First-principles data

According to a learned potential, on a structure that the potential relaxed and DFT didn't, VMo₂C₂ (Pca2₁, No. 29) has a MLIP-relaxed volume (no DFT relaxation) of 11.10 Å³ per atom, an energy of formation ΔEf from a machine-learned interatomic potential at the geometry optimized with that potential rather than DFT of -0.207 eV per atom and a MLIP energy above competing phases (MLIP-relaxed structure, no DFT relaxation) of 99 meV per atom.

At the a learned potential, on a structure that the potential relaxed and DFT didn't level, Be₄GeO₆ (C222, No. 21) shows a MLIP-relaxed volume (no DFT relaxation) of 8.08 Å³ per atom, an energy of formation ΔEf from a machine-learned interatomic potential at the geometry optimized with that potential rather than DFT of -2.755 eV per atom and a MLIP energy above competing phases (MLIP-relaxed structure, no DFT relaxation) of 88 meV per atom.

According to a learned potential, on a structure that the potential relaxed and DFT didn't, Na₄BiSb (R3m, No. 160) has a MLIP-relaxed volume (no DFT relaxation) of 30.32 Å³ per atom, an energy of formation ΔEf from a machine-learned interatomic potential at the geometry optimized with that potential rather than DFT of -0.414 eV per atom and a MLIP energy above competing phases (MLIP-relaxed structure, no DFT relaxation) of 72 meV per atom.

At the a learned potential, on a structure that the potential relaxed and DFT didn't level, Ni₂Ga (Immm, No. 71) shows a MLIP-relaxed volume (no DFT relaxation) of 11.51 Å³ per atom, an energy of formation ΔEf from a machine-learned interatomic potential at the geometry optimized with that potential rather than DFT of -0.333 eV per atom and a MLIP energy above competing phases (MLIP-relaxed structure, no DFT relaxation) of 74 meV per atom.

At the a learned potential, on a structure that the potential relaxed and DFT didn't level, NiN2H6Cl2 (P2) shows a MLIP-relaxed volume (no DFT relaxation) of 10.44 Å³ per atom, an energy of formation ΔEf from a machine-learned interatomic potential at the geometry optimized with that potential rather than DFT of -0.540 eV per atom and a MLIP energy above competing phases (MLIP-relaxed structure, no DFT relaxation) of 89 meV per atom.

According to a learned potential, on a structure that the potential relaxed and DFT didn't, SrMgVN₃ (C2/m, No. 12) has a MLIP-relaxed volume (no DFT relaxation) of 15.52 Å³ per atom, an energy of formation ΔEf from a machine-learned interatomic potential at the geometry optimized with that potential rather than DFT of -0.861 eV per atom and a MLIP energy above competing phases (MLIP-relaxed structure, no DFT relaxation) of 214 meV per atom.

According to a learned potential, on a structure that the potential relaxed and DFT didn't, MgAl₂Se₄ (R3̄m, No. 166) has a MLIP-relaxed volume (no DFT relaxation) of 22.85 Å³ per atom, an energy of formation ΔEf from a machine-learned interatomic potential at the geometry optimized with that potential rather than DFT of -0.654 eV per atom and a MLIP energy above competing phases (MLIP-relaxed structure, no DFT relaxation) of 559 meV per atom.

According to a learned potential, on a structure that the potential relaxed and DFT didn't, Li3Cu2GaGe2 (R3m) has a MLIP-relaxed volume (no DFT relaxation) of 13.83 Å³ per atom, an energy of formation ΔEf from a machine-learned interatomic potential at the geometry optimized with that potential rather than DFT of -0.203 eV per atom and a MLIP energy above competing phases (MLIP-relaxed structure, no DFT relaxation) of 81 meV per atom.

According to a learned potential, on a structure that the potential relaxed and DFT didn't, Si₇B₄₈As₁₂S₈ (C2, No. 5) has a MLIP-relaxed volume (no DFT relaxation) of 12.64 Å³ per atom, an energy of formation ΔEf from a machine-learned interatomic potential at the geometry optimized with that potential rather than DFT of -0.226 eV per atom and a MLIP energy above competing phases (MLIP-relaxed structure, no DFT relaxation) of 64 meV per atom.

According to a learned potential, on a structure that the potential relaxed and DFT didn't, Cs₃Ru₄P₅ (Im3̄m, No. 229) has a MLIP-relaxed volume (no DFT relaxation) of 23.71 Å³ per atom, an energy of formation ΔEf from a machine-learned interatomic potential at the geometry optimized with that potential rather than DFT of -0.501 eV per atom and a MLIP energy above competing phases (MLIP-relaxed structure, no DFT relaxation) of 94 meV per atom.

At the a learned potential, on a structure that the potential relaxed and DFT didn't level, CaSi₂ (Cmcm, No. 63) shows a MLIP-relaxed volume (no DFT relaxation) of 21.23 Å³ per atom, an energy of formation ΔEf from a machine-learned interatomic potential at the geometry optimized with that potential rather than DFT of -0.127 eV per atom and a MLIP energy above competing phases (MLIP-relaxed structure, no DFT relaxation) of 257 meV per atom. When CaSi2 (C12, R-3m) is measured, the formation enthalpy is -151 kJ/mol (298 K). When CaSi2 (P-3m1) is measured, the volume is 22.25 Å³/atom (diffraction).

According to a learned potential, on a structure that the potential relaxed and DFT didn't, K8B48P14Te3 (R-3m) has a MLIP-relaxed volume (no DFT relaxation) of 15.07 Å³ per atom, an energy of formation ΔEf from a machine-learned interatomic potential at the geometry optimized with that potential rather than DFT of -0.402 eV per atom and a MLIP energy above competing phases (MLIP-relaxed structure, no DFT relaxation) of 61 meV per atom.

According to a learned potential, on a structure that the potential relaxed and DFT didn't, Mg2Ru3RhSn2 (P-4m2) has a MLIP-relaxed volume (no DFT relaxation) of 15.29 Å³ per atom, an energy of formation ΔEf from a machine-learned interatomic potential at the geometry optimized with that potential rather than DFT of -0.312 eV per atom and a MLIP energy above competing phases (MLIP-relaxed structure, no DFT relaxation) of 7 meV per atom.

At the a learned potential, on a structure that the potential relaxed and DFT didn't level, Ti₃P₄ (I4̄3d, No. 220) shows a MLIP-relaxed volume (no DFT relaxation) of 14.67 Å³ per atom, an energy of formation ΔEf from a machine-learned interatomic potential at the geometry optimized with that potential rather than DFT of -0.808 eV per atom and a MLIP energy above competing phases (MLIP-relaxed structure, no DFT relaxation) of 250 meV per atom.

At the a learned potential, on a structure that the potential relaxed and DFT didn't level, TiPd₂Zn (Fm3̄m, No. 225) shows a MLIP-relaxed volume (no DFT relaxation) of 14.60 Å³ per atom, an energy of formation ΔEf from a machine-learned interatomic potential at the geometry optimized with that potential rather than DFT of -0.633 eV per atom and a MLIP energy above competing phases (MLIP-relaxed structure, no DFT relaxation) of 31 meV per atom.

At the a learned potential, on a structure that the potential relaxed and DFT didn't level, Y9Zr4Rh4Sb13 (Imm2) shows a MLIP-relaxed volume (no DFT relaxation) of 25.63 Å³ per atom, an energy of formation ΔEf from a machine-learned interatomic potential at the geometry optimized with that potential rather than DFT of -1.211 eV per atom and a MLIP energy above competing phases (MLIP-relaxed structure, no DFT relaxation) of 37 meV per atom.